First-principles data

With LDA, we obtain for Y₃SiC [Pm-3m] a V/N of 21 A^3/atom.
With AM05, we obtain for A15 V₃Ge a V/N of 13 A^3/atom. Experiment gives it a volume of 13.48 Å³/atom (diffraction).
With r²SCAN, we obtain for Ca₂Co₃Au [R-3m] ((10-10) biaxial strain, ε = -1%) a V/N of 17 A^3/atom.
With PET-OMat-S (machine-learned potential), we obtain for TiSiC₂ [P-4m2] (at 10 GPa) a V/N of 11 A^3/atom.
Calculations on Ir2PtRhAl2 [P4mm] with LDA yield a V/N of 14 A^3/atom.
Calculations on ZrMo₂N₃ [P-6m2] with r2SCAN+SOC yield a V/N of 11 A^3/atom.
Calculations on Heusler TiCu₂Al with PET-OMat-S (machine-learned potential) yield a V/N of 14 A^3/atom. Experimentally, it has a volume of 13.66 Å³/atom (diffraction).
With r2SCAN+rVV10, we obtain for CoGa₂Se₄ [I-42m] ((001) biaxial strain, ε = +1.5%) a V/N of 24 A^3/atom.
Calculations on TiIrPtAu [Pmmm] with r²SCAN yield a V/N of 15 A^3/atom.
Calculations on MgScAlO₄ [Imma] with HSE06 yield a V/N of 11 A^3/atom.
With rVV10, we obtain for SnGe₃Se₄ [P3m1] a V/N of 28 A^3/atom.
With r²SCAN, we obtain for PbSnTe₂ [R3m] (ε_[1-100] = -2.4%, uniaxial) a V/N of 35 A^3/atom.
With PET-OMAD-S+D3(BJ) (machine-learned potential), we obtain for wurtzite gallium monoarsenide ((11-20) biaxial strain, ε = -3%) a V/N of 21 A^3/atom. Measurements on unstrained GaAs (F-43m) find a volume of 22.59 Å³/atom (diffraction).
With PET-OMat-S (machine-learned potential), we obtain for CrFePt₂Pd₂Cu₂ [C222] (remark: not the ground state) a V/N of 14 A^3/atom.
With HSE06, we obtain for normal spinel dimagnesium titanate a V/N of 10 A^3/atom.
With PET-OMAD-S (machine-learned potential), we obtain for SiGe₇ [I-42m] a V/N of 22 A^3/atom.
Calculations on TaWAl [Fmm2] with LDA yield a V/N of 16 A^3/atom.
Calculations on IrSbP [P2₁/c] with BEEF-vdW yield a V/N of 19 A^3/atom.
Calculations on Zn₅Se₃STe [Cm] ((001) biaxial strain, ε = +1%) with CHGNet 0.3.0 (machine-learned potential) yield a V/N of 24 A^3/atom.
With PET-MAD-S 1.6 (machine-learned potential), we obtain for AgCd₂AlS₄ [I-42m] a V/N of 23 A^3/atom.
Calculations on CaZnTe₂ [P-31m] with AM05 yield a V/N of 28 A^3/atom.
With MS1, we obtain for Sc₄S [R-3m] a V/N of 23 A^3/atom.
With r²SCAN, we obtain for Si₃Ge₂Sn [I-4m2] a V/N of 23 A^3/atom.
With PET-OMat-S (machine-learned potential), we obtain for Mg2HgZnSe4 [P3m1] a V/N of 27 A^3/atom.
Calculations on calcium dioxide [Cmcm] ((001) biaxial strain, ε = -1.5%) with PET-OMat-S (machine-learned potential) yield a V/N of 14 A^3/atom.
Calculations on Rb2TeSOF4 [Cm] with r²SCAN yield a V/N of 20 A^3/atom.
Calculations on Mg₂TeSe [P4/mmm] with r2SCAN-L yield a V/N of 23 A^3/atom.
Calculations on YHfInGa [F-43m] with SOGGA yield a V/N of 21 A^3/atom.
Calculations on NbV₂SiC₄ [P3m1] with GGA-PBEsol yield a V/N of 12 A^3/atom.
With OFR2, we obtain for Au3PS4 [Pmn21] (remark: doubtful: it relaxed to a cell whose proportions differ from the given one's by over 8%) a V/N of 23 A^3/atom.
Calculations on CuGaC₄N₄ [P-43m] (ε_[111] = -0.75%, uniaxial) with PET-OMat-S (machine-learned potential) yield a V/N of 20 A^3/atom.
With r²SCAN, we obtain for HgSiF6 [R-3] a V/N of 12 A^3/atom.